First-principles data

Formula  Space group  Case  measured  Method  Remark  Result
ThCr2Si2-type BaPd2As2  -  -  -  hybrid DFT (HSE06)  -  formation energy -0.86 eV atom⁻¹
Au2HfAl  Fm-3m  -  -  r²SCAN+rVV10  -  formation energy -0.52 eV atom⁻¹
Ru2MnGe  Fm-3m  -  -  rVV10  -  formation energy -0.19 eV atom⁻¹
cubic strontium fluoride  Fm-3m, No. 225  -  a = 5.8 Å  revPBE  -  lattice parameter along the a axis 5.938 Å
KAg2PS4  I-42m, No. 121  -  volume = 22.56 Å³/atom (diffraction)  hybrid DFT (HSE06)  -  volume 23.2 A^3/atom
beta-UO3  P21  -  formation enthalpy = -1220 kJ/mol (β)  r²SCANh  -  formation energy -3.25 eV atom⁻¹
Co2FeSi  Fm-3m, No. 225  -  a = 5.64 Å (L2_1 Heusler, powder X-ray diffraction)  hybrid DFT (HSE06)  -  lattice parameter along the a axis 5.615 Å
LaIn3  Pm-3m, No. 221  -  Debye temperature = 168.5 K (calorimetric, from lattice specific heat above 20 K)  r²SCANh  -  Debye temperature (ΘD) 230 K
scheelite-type CaMoO4  I41/a  -  static permittivity = 9.5 (ceramic, microwave, sintered with Y2O3-Li2O aid at 775 C)  B3LYP  -  static k value 11.3
LiGaO2  Pna21  -  electronic permittivity = 3.03 (along a, by spectroscopic ellipsometry)  PBE0  -  electronic dielectric constant 2.98
rock-salt vanadium monoxide  -  -  -  r²SCAN+D3  -  computed energy gap 1.56 eV
Co2TiSi  Fm-3m, No. 225  -  -  hybrid DFT (HSE06)  -  spin magnetic moment of Co 1.41 Bohr magnetons; spin magnetic moment of Ti 0.39 Bohr magnetons
Bi2ZnB2O7  Pba2  -  Bi2ZnB2O7 (phase not stated): band gap = 3.03 eV  PBE+D3  -  computed energy gap 2.53 eV
hexagonal gallium(II) sulfide  -  -  refractive index = 2.715 (at 633 nm)  HSE06+D3  of the electrons alone, at long wavelengths  RI 2.43; linear birefringence 0.276
ZrSeS  P3m1, No. 156  -  -  vdW-DF3-opt2  -  lattice parameter along the a axis 3.705 Å; lattice parameter c 5.953 Å
Mn3Sn  P6_3/mmc, No. 194  -  a = 5.66, c = 4.52 Å (Ni3Sn (D0_19) type, single-phase alloy near 21.4 at.% Sn, X-ray diffraction)  optB88-vdW  -  lattice parameter along the a axis 5.483 Å; lattice parameter c 4.367 Å
senarmontite (diantimony trioxide)  -  -  formation enthalpy = -1440 kJ/mol for Sb4O6 (cubic, single crystal, 298 K)  revPBE+D3  -  formation energy -1.23 eV atom⁻¹
mullite-type Bi2Fe4O9  -  DFT+U geometry obtained with the r2SCAN functional  Bi2Fe4O9 (Pbam): smallest direct gap = 2.8 eV (film, optical)  mTASK  -  computed direct gap Eg^dir 2.96 eV
orthorhombic lanthanum gallate  -  -  static permittivity = 27 (by microwave measurement, on a polycrystal)  RPBE  -  static k value 32.2
RbCaF3  Pm-3m  -  shear modulus = 27.28 GPa (cubic perovskite, 298 K, Hill average of measured single-crystal elastic constants, ultrasonic pulse)  DFT (r2SCAN)  -  isotropic modulus of rigidity 29.9 GPa; E (polycrystalline average) 76.0 GPa; C11 122 GPa; C12 21.9 GPa; C13 21.9 GPa; C33 122 GPa
zinc-blende gallium antimonide  -  -  bulk modulus = 56.3 GPa (zincblende)  BEEF-vdW  -  compression modulus 40 GPa
B2 ScRh  -  -  a = 3.204 Å (CsCl type)  revTPSS  -  lattice parameter along the a axis 3.196 Å
GdPd3  Pm-3m, No. 221  -  saturation moment per atom = 1.75 μB (cubic AuCu3 type, 1.8 K, isothermal magnetisation)  DFT (r2SCAN)  -  net spin moment 1.78 μB/atom
BaMn2Sb2  I4/mmm, No. 139  -  ordered moment = 3.83 μB (tetragonal ThCr2Si2-type, single crystal, for Mn, 6 K, single-crystal neutron diffraction)  RPBE  -  spin magnetic moment of Mn 3.87 Bohr magnetons
CuFeSe2 (copper iron selenide)  P-42m, No. 111  -  -  vdW-DF2  in its own antiferromagnetic order  net spin moment 0.00 μB/atom
Ba6Ge25  P4_132, No. 213  -  a = 14.563 Å (298 K, XRD)  AM05  -  lattice parameter along the a axis 14.531 Å
ferroelectric sodium nitrite  -  -  -  r²SCAN+rVV10  -  cohesion energy 3.88 eV atom⁻¹
NaBrO3 (sodium bromate)  P2_13, No. 198  -  longitudinal speed of sound = 3.945 km/s (cubic, single crystal, 300 K, Hill average of single-crystal constants, adiabatic, ultrasonic pulse), transverse speed of sound = 2.236 km/s (cubic, single crystal, 300 K, Hill average of single-crystal constants, adiabatic, ultrasonic pulse), Debye temperature = 217 K (from elastic constants, BrO3 counted as one unit)  revTPSS  -  longitudinal velocity of sound 3.76 km/s; transverse sound speed cT 2.22 km/s; Debye temperature (ΘD) 293 K
CdI2-type TiCl2  P-3m1  -  a = 3.561, c = 5.875 Å  DFT (r2SCAN)  -  lattice parameter along the a axis 3.614 Å; lattice parameter c 6.131 Å
LBO (lithium triborate)  -  single point on the r2SCAN geometry  band gap = 7.75 eV (298 K, direct)  r²SCANh  -  computed direct gap Eg^dir 8.08 eV
AlB2-type zirconium diboride  -  -  volume = 10.18 Å³/atom (diffraction)  B3LYP  -  volume 10.4 A^3/atom
β-Bi2Mo2O9  -  -  -  revPBE  -  lattice parameter along the a axis 12.307 Å; unit cell dimension b 11.142 Å; lattice parameter c 17.489 Å; beta 134.79 deg